Calculated properties

PBE predicts that V2Ag4GaSi in R-3m has a volume of 16.4 Å³/atom. SevenNet-l3i5 (machine-learned potential) predicts that AuNi7 in P4/mmm (biaxial ε_∥ = -1.5%, (001) plane) has a volume of 11.6 Å³/atom. PBEsol predicts that In3Ir in P42/mnm has a volume of 22.3 Å³/atom. MACE-MPA-0 (machine-learned potential) predicts that B4 magnesium sulphide (wurtzite-type initial configuration) has a volume of 23.2 Å³/atom. Experimentally, MgS (Fm-3m) has a volume of 17.61 Å³/atom (diffraction). r2SCAN gives LaBiAl2O6 in R32 (+1% biaxial strain in the (0001) plane) a volume of 11.0 Å³/atom. PBEsol gives Ni6FeMn in P4/mmm (biaxial ε_∥ = +1%, (100) plane) a volume of 10.8 Å³/atom. PBE predicts that LiNa2ClBr2 in P3m1 (biaxial ε_∥ = -2%, (0001) plane) has a volume of 23.2 Å³/atom. r²SCAN+rVV10 predicts that NiSe in P4/nmm has a volume of 17.6 Å³/atom. Experiment gives NiSe (P63/mmc) a volume of 15.51 Å³/atom (diffraction).